ordered CuI₀.₂₅Cl₀.₇₅ [P4̄3m, no. 215] (-3% (111) biaxial strain, out-of-plane dimension fixed) was studied in MACE-MPA-0 (machine-learned potential), where its wavenumber of the lowest-lying optical phonon at the Brillouin zone centre (negative if imaginary) equals 32.96 cm⁻¹.
Within SevenNet-l3i5 (machine-learned potential), La₂YAlO₆ [R3̄, no. 148] is found to have a cell volume per atom of 13.4 A^3/atom.
Within WC, KLaRu₂Se₆ [P4/mmm, no. 123] is found to have a total magnetic moment per atom of 0.16 Bohr magnetons per atom.
CrMoCN [P6̄m2, no. 187] (under 4 GPa) was studied in DFT-PBEsol, where its cell volume per atom equals 8.9 A^3/atom.
Within DFT-PBEsol, TiSiC₂ [P6₃mc, no. 186] ((0001) plane strained biaxially by -1%) is found to have a harmonic average of the effective mass of holes over crystal directions of 0.492 m₀, an energy relative to the unstrained structure of 2.491 meV atom⁻¹ and an average in-plane stress (tensile positive) of -3.455 GPa.
Sr2HfSnO6 [P4/m] (at 4 GPa) was studied in HSE06@PBE, where its computed direct gap Eg,dir equals 6.000 eV.
Cr₃Fe₃Sn₂ [P6̄m2, no. 187] (ε_[0001] = +2%, uniaxial) was studied in WC, where its total magnetic moment per atom equals 0.89 Bohr magnetons per atom.
ordered Ta₀.₅Nb₀.₅W [F4̄3m, no. 216] was studied in DFT-PBEsol, where its ΔHf equals -0.07 eV per atom.
Hf2ZrS5Se [P3m1] (-0.75% biaxial strain in the (0001) plane) was studied in HSE06@PBE, where its computed direct gap Eg,dir equals 2.147 eV.
Within PET-OMat-S (machine-learned potential), tetragonal NbRu (+2.4% strain along [110], no Poisson relaxation) is found to have an energy relative to the unstrained structure of 8.123 meV atom⁻¹ and a stress along the uniaxial loading direction (positive for tension) of 6.555 GPa.
Within LAK, ordered TiW₀.₅Mo₀.₅Al₆ [I4/mmm, no. 139] is found to have a density of states within about 0.4 eV of the Fermi energy of 0.241 states/eV per atom.
Nb3Si [I-4] (-0.75% biaxial strain in the (001) plane) was studied in SevenNet-0 (machine-learned potential), where its cell volume per atom equals 17.1 A^3/atom. As measured, unstrained Nb3Si (Pm-3m) has a volume of 18.79 Å³/atom (diffraction).
Within DFT-PBEsol, Ta4Co6RhCu [Cm] (at 3 GPa) is found to have a total magnetic moment per atom of 0.18 Bohr magnetons per atom.
NbW₃S₇Se [Pm, no. 6] ((001) plane strained biaxially by +2%) was studied in PBE+D3(BJ), where its longest W–X distance (X = first-shell neighbor) equals 2.553 Å and its out-of-plane strain ε⊥ for the (001) orientation equals -0.495 %.
Ag₂GeO₂ [C2/c, no. 15] was studied in MACE-MPA-0 (machine-learned potential), where its bulk modulus equals 51 GPa.
Within DFT-PBE, L12 PtNi₃ is found to have a total magnetic moment per atom of 0.61 Bohr magnetons per atom. In experiments on it, the saturation moment per atom is 0.38 μB (Cu3Au type (L1_2), ordered, annealed, ordered; extrapolated to 0 K).
Within DFT-r2SCAN, Sr3CrMn2O9 [R3m] is found to have a maximum spin magnetic moment on a single atom of 2.780 μB.
Within PET-OMat-S (machine-learned potential), Ge7C [Cm] (remark: without LO-TO splitting) is found to have a highest phonon wavenumber at q = 0 (without LO–TO splitting) of 594 cm⁻¹.
Sn₂O₃H₂ [R3̄, no. 148] was studied in DFT (LDA) (remark: doubtful: the cells may differ in a second way, such as a distortion that only some of them made, so their differences needn't come from the stated change), where its computed Eg equals 1.10 eV.
lithium bismuthate (LiBiO₃) [R3̄c, no. 167] was studied in DFT (LDA), where its crystal density equals 7.556 g/cm^3, its mean nearest-neighbour distance equals 1.913 Å, its length of lattice vector a equals 5.335 Å, its c-axis lattice parameter equals 14.12 Å and its average Bi-site bond length (6 nearest neighbors) equals 2.097 Å.
Within DFT-PBEsol, SrMnBi₂ [I4̄m2, no. 119] (ε_[110] = +2.25%, uniaxial) is found to have a total magnetic moment per atom of 0.00 Bohr magnetons per atom.
Within PET-OMat-S (machine-learned potential), PtPb₃Se₃Te [P4/mmm, no. 123] is found to have a cell volume per atom of 27.8 A^3/atom.
Sc₃B₅N₈ [P3m1, no. 156] was studied in r2SCAN+D3(BJ), where its crystal density equals 3.127 g/cm^3, its mean nearest-neighbour distance equals 1.756 Å, its length of lattice vector a equals 2.670 Å, its c-axis lattice parameter equals 25.89 Å and its average first-shell bond length around the Sc site equals 2.097 Å.
Within PBE0@PBE, LaYLu2O6 [P4/mmm] (at 1.5 GPa) is found to have a computed direct gap Eg,dir of 4.809 eV.
Within MACE-MPA-0 (machine-learned potential), K₂TaBiO₆ [Fm3̄m, no. 225] (remark: without LO-TO splitting) is found to have a highest phonon wavenumber at q = 0 (without LO–TO splitting) of 753 cm⁻¹.
Mn₄Ir₃RhSi₄ [Pm, no. 6] (ε_[010] = -1.6%, uniaxial) was studied in DFT-PBE, where its density of states within about 0.4 eV of the Fermi energy equals 0.519 states/eV per atom, its near-EF spin polarization equals -16.10 %, its maximum spin magnetic moment on a single atom equals 3.384 μB, its energy relative to the unstrained structure equals 1.924 meV atom⁻¹ and its stress along the uniaxial loading direction (positive for tension) equals -2.759 GPa.
CsCdI2Br [Fmmm] was studied in MACE-MPA-0 (machine-learned potential), where its ΔHf equals -1.16 eV per atom.
Within SevenNet-0 (machine-learned potential), Hf4TiCN4 [R3m] (-4.5% biaxial strain in the (10-10) plane) is found to have a cell volume per atom of 10.9 A^3/atom.
Within PET-OMat-S (machine-learned potential), ordered Ge₀.₂Si₀.₈C [P3m1, no. 156] is found to have an isotropic shear modulus μ (Hill approximation) of 174.7 GPa, an aggregate Young's modulus Y (VRH) of 405.8 GPa, an elastic constant C11 of 460.4 GPa, an elastic constant C12 of 90.51 GPa, an elastic constant C13 of 48.33 GPa and an elastic constant C33 of 503.4 GPa.
Within PET-OMAD-S (machine-learned potential), TaWNbP3 [Cm] is found to have an isotropic shear modulus μ (Hill approximation) of 114.0 GPa, an aggregate Young's modulus Y (VRH) of 288.3 GPa, a ν_VRH of 0.265, an isotropic aggregate VP of 5.923 km s⁻¹, an isotropic aggregate VS of 3.352 km s⁻¹ and a Debye temperature from elastic constants of 449.8 K.
K₃TaNb₂O₉ [Cm, no. 8] ((001) plane strained biaxially by +1%) was studied in DFT-PBEsol, where its cell volume per atom equals 12.9 A^3/atom.
Within PET-MAD-S 1.6 (machine-learned potential), ordered W₀.₅Mo₀.₅O₃ [P4mm, no. 99] is found to have a wavenumber of the lowest-lying optical phonon at the Brillouin zone centre (negative if imaginary) of -177.1 cm⁻¹.